crystal & symmetry & case & method & remark & result & measured \\
\hline
Hf$_2$Pd(1 1 0) surface & I4/mmm & film thickness 11.5 Å & PW91 & doubtful: it includes the strain energy of another functional's geometry & surface energy 1.82 J/m² & - \\
TiCuAl$_4$ & I4/mmm & - & DFT-PBE & doubtful & density of states within about 0.4 eV of the Fermi level 0.747 states/eV per atom & - \\
CuAu-ordered InGaP2 & P-4m2 & neutral In vacancy, 32-atom cell & DFT-PBE & - & mean outward shift of the defect site's first shell of neighbours -0.223 Å; largest shift of a host atom 0.287 Å & - \\
strontium zinc oxide(0 0 1) surface & Pnma & film thickness 11.3 Å & vdW-DF-C09 & - & ionization potential 5.08 eV & - \\
ordered Hf$_{0.5}$Ti$_{0.5}$Si$_{0.5}$Ge$_{0.5}$Te$_4$ & - & ultrathin sheet & DFT-PBE & - & calculated band gap 0.55 eV & - \\
rutile stannic oxide & P4$_2$/mnm & substitutional N on the O site, 6.25% N doping, +3% biaxial strain in the (001) plane & DFT-r2SCAN & - & net spin moment of the cell 1 μB; largest spin moment on one atom 0.628 μB & - \\
Ga$_2$AlP$_3$(1 0 0) surface & Imm2 & film thickness 3.9 Å & DFT-PBE & - & calculated smallest direct gap 2.167 eV & - \\
HfZr$_2$S$_6$(11-20) surface & P-3m1 & film thickness 9.4 Å & DFT-HSE06 & - & ionization potential 5.65 eV & - \\
wurtzite CdSe & P63mc & As substituting for Se, 1 in 18 & DFT-PBEsol & doubtful & net spin moment of the cell 0.260 μB; largest spin moment on one atom 0.049 μB & - \\
Li$_6$GeMoO$_8$ & P2 & substitutional F on the O site (next to 5 Li and 1 Mo), dopant: F, 6.25% & DFT-PBE & - & lattice constant a 5.072 Å; lattice constant b 6.003 Å; lattice constant c 5.111 Å; mean distance from the doped site to its 6 nearest neighbours 2.144 Å; change in volume per atom 0.532 % & - \\
Fe$_4$PtNi$_3$ & Cmmm & substitutional Zn on the Pt site, 1 of 4 replaced & DFT-PBE & - & lattice constant a 5.105 Å; lattice constant b 7.326 Å; lattice constant c 5.115 Å; mean distance from the doped site to its 12 nearest neighbours 2.560 Å; change in volume per atom -0.867 % & - \\
Mg$_2$ZnCl$_6$ & C2/m & ultrathin sheet, layer count 2 & PBE+D3 & - & electron affinity 3.17 eV & - \\
TiWO$_5$ & Cc & substitutional Ta on the W site, 1 of 4 replaced & DFT-PBEsol & - & lattice constant a 12.54 Å; lattice constant b 4.813 Å; lattice constant c 5.443 Å; mean distance from the doped site to its 6 nearest neighbours 1.987 Å; change in volume per atom 0.495 % & - \\
Al2SiO5 & Cmcm & (001) surface, 9.1 Å film & HSE06@PBE & - & calculated band gap 7.11 eV & bulk Al2SiO5 (Pnma): band gap 9.1 eV (single crystal, XPS valence edge plus core-level electron energy loss onset) \\
ordered Cd$_{0.5}$Zn$_{0.5}$WO$_4$ & P2 & substitutional Nb on the W site (6-fold site), 1 of 4 replaced & DFT-PBEsol & doubtful: the moment doesn't fit the electron count, so bands are partly filled on this k-mesh & calculated widest gap near the Fermi level 2.937 eV; calculated gap between filled and empty levels 0.000 eV & - \\
Zr4MoC5 & R-3m & - & DFT-r2SCAN & - & density of states within about 0.4 eV of the Fermi level 0.223 states/eV per atom & - \\
ordered SnS$_{0.5}$Se$_{0.5}$(11-20) surface & R-3m & film thickness 4.2 Å & DFT-PBE & - & electron affinity 3.55 eV & - \\
InGaPAs & R3m & neutral P vacancy, 28-atom cell & DFT-PBE & - & calculated widest gap near the Fermi level 0.695 eV; calculated gap between filled and empty levels 0.000 eV & - \\
Lu$_2$Sc$_3$N$_5$ & Immm & - & DFT-PBE & - & lattice constant a 3.255 Å; lattice constant b 4.608 Å; lattice constant c 16.27 Å; density 7.549 g/cm³; mean distance to the nearest neighbour 2.280 Å; shortest distance between two atoms 2.250 Å & - \\
InC & P6$_3$/mmc & - & DFT-PBEsol & - & formation energy 1.39 eV per atom & - \\
Zn6S5Se & P3m1 & B substituting for Zn (site 2 of 6), 1 in 18 & SevenNet-l3i5 (machine-learned potential) & - & substitution energy 2.12 eV & - \\
K2GeF6 & P-3m1 & (10-10) surface, 4.9 Å film & DFT-PBEsol & - & calculated band gap 5.88 eV & - \\
ordered Al$_{0.25}$In$_{0.5}$Ga$_{0.25}$N & Pm & - & DFT-PBE & - & shear modulus (Hill average) 72.09 GPa; Young's modulus (Hill average) 185.4 GPa; energy of mixing from In3GaN4 and Al3GaN4 in the Pm structure 74.14 meV/atom; Poisson's ratio (Hill average) 0.286; Vickers hardness (empirical estimate) 10.89 GPa; longitudinal speed of sound in a polycrystal 6.415 km/s & - \\
Fe2CoMn & P4/mmm & (110) surface, 5.9 Å film & DFT-PBEsol & - & density of states within about 0.2 eV of the Fermi level 1.241 states/eV per atom; spin polarisation near the Fermi level 8.10 %; largest spin moment on one atom 2.922 μB & - \\
WGeSi & Cmcm & substitutional As on the Si site, 1 of 12 replaced & DFT-PBE & - & density of states within about 0.4 eV of the Fermi level 0.225 states/eV per atom & - \\
ordered W$_{0.25}$Mo$_{0.75}$S$_2$ & Pmm2 & substitutional Sc on the Mo site (site 2 of 3), 1 of 6 replaced & r²SCAN+rVV10 & doubtful: the moment doesn't fit the electron count, so bands are partly filled on this k-mesh & net spin moment of the cell 1.3 μB; largest spin moment on one atom 0.297 μB & - \\
Sb4S3Te3 & - & Sn substituting for Sb (next to 1 S) in a sheet, 1 in 8 & PW91 & doubtful & net spin moment of the cell 0.333 μB; largest spin moment on one atom 0.056 μB & - \\
LuGaO$_3$ & R3c & - & DFT-PBE & doubtful & hole mass (harmonic mean over directions) 2.741 m_e & - \\
Pb$_3$ZrTi$_2$O$_9$ & P4mm & - & B3LYP & - & calculated widest gap near the Fermi level 3.276 eV; calculated gap between filled and empty levels 3.276 eV & - \\
ordered Cd$_{0.4}$Zn$_{0.6}$S$_{0.8}$Se$_{0.2}$(11-20) surface & R3m & film thickness 4.0 Å & DFT-PBE & - & mean distance to the nearest neighbour 2.345 Å; distance between the film's outermost nuclei 2.607 Å; shortest distance between two atoms 2.265 Å & - \\
magnesium silicide & - & slab cut parallel to the (110) plane, around 11 Å in thickness & DFT-HSE06 & - & electron affinity 3.52 eV & - \\
cubic indium(III) phosphide & F-43m & neutral vacant P site, 32-atom simulation cell, In-rich chemical potentials & PBE+D3(BJ) & doubtful: it includes the strain energy of another functional's geometry & formation energy 2.37 eV & - \\